Simulation summary

Ta3SbO10 in P4mm by DFT-PBE -> mean atomic volume 19.1 Å³/atom
AgZn3SbO6 in R-3c, rhombohedral by MACE-MPA-0 (machine-learned potential) -> mean atomic volume 13.0 Å³/atom
SrRuO3 in I4/mcm, +2% uniaxial strain along [001] by PET-OMat-S (machine-learned potential) -> mean atomic volume 12.5 Å³/atom [observed: unstrained SrRuO3 (Pnma): volume 12.08 Å³/atom (diffraction)]
Sr2HfTiO6 in P4/mmm, tetragonal, at 6 GPa by DFT (r2SCAN) -> mean atomic volume 12.6 Å³/atom
hexagonal barium metatitanate, -3% biaxial strain in the (0001) plane by MACE-MPA-0 (machine-learned potential) -> mean atomic volume 13.0 Å³/atom [observed: unstrained BaTiO3 (P63/mmc): volume 13.21 Å³/atom (296 K, diffraction)]
α-elemental gadolinium by DFT-PBE -> mean atomic volume 33.5 Å³/atom [observed: volume 33.10 Å³/atom (diffraction)]
VTiC2 in P-6m2 by PET-OMat-S (machine-learned potential) -> mean atomic volume 11.4 Å³/atom
Li3Ni3TeO8 in R-3m, rhombohedral, -0.8% biaxial strain in the (0001) plane by DFT-PBEsol -> mean atomic volume 9.7 Å³/atom
SnSi2O6 in C2 by DFT-PBE -> mean atomic volume 14.9 Å³/atom
ordered Ge0.875Si0.125 in C2/m, monoclinic, +0.5% biaxial strain in the (001) plane by PET-OMAD-S (machine-learned potential) -> mean atomic volume 22.5 Å³/atom
ordered Hf0.75Zr0.25O2 in I-42m, tetragonal, +2% uniaxial strain along [001] by DFT-PBEsol -> mean atomic volume 11.0 Å³/atom
Mg2LaTe3F in P-6m2, +2.4% biaxial strain in the (0001) plane by DFT-PBEsol -> mean atomic volume 25.5 Å³/atom